Calculated properties

Calculations on TaVS$_{5}$ (Pm) with DFT (PBE) yield a S-site bond distance averaged over the first neighbor shell of 2.384 Å.

With MACE-MPA-0 (machine-learned potential), we obtain for FeNbO4 (Cmmm) (remark: not the ground state; without LO-TO splitting) a maximum zone-center phonon frequency (no LO-TO splitting) of 741 cm-1. When FeNbO4 (monoclinic, ordered wolframite type, P2/c) is measured, the highest zone-centre phonon is 818 cm⁻¹ (powder, Raman).

With DFT (r2SCAN), we obtain for ordered In$_{0.25}$Ga$_{0.5}$Al$_{0.25}$Sb (Pmm2) (at 4 GPa) a min. optical phonon freq. at Γ (imag. as negative) of 37.00 cm-1.

Calculations on Pt$_{3}$Ni$_{4}$Ge$_{3}$Si (P3m1) ((0001) plane strained biaxially by +1.6%) with DFT (LDA) yield a density of electronic states g(E) within roughly 0.4 eV on either side of the Fermi level of 0.453 states/eV per atom.

Calculations on a nanosheet of lanthanum diiodide (isotropic in-plane strain of +3.2%) with DFT (PBE) yield a density of electronic states g(E) within roughly 0.2 eV on either side of the Fermi level of 0.453 states/eV per atom.

With DFT (PBE), we obtain for a nanosheet of Al$_{3}$P$_{2}$N an in-plane ⟨Y$_{2D}$⟩ of 71.13 N/m.

Calculations on TaAsI (P-6m2) with DFT (LDA) yield a density of electronic states g(E) within roughly 0.2 eV on either side of the Fermi level of 0.557 states/eV per atom.

With PET-OMAD-S (machine-learned potential), we obtain for GaAl2As3 (P3m1) (+1% biaxial strain in the (11-20) plane) an E$_{strain}$ of 1.916 meV per atom and a mean in-plane normal stress in the tension-positive convention of 1.340 GPa.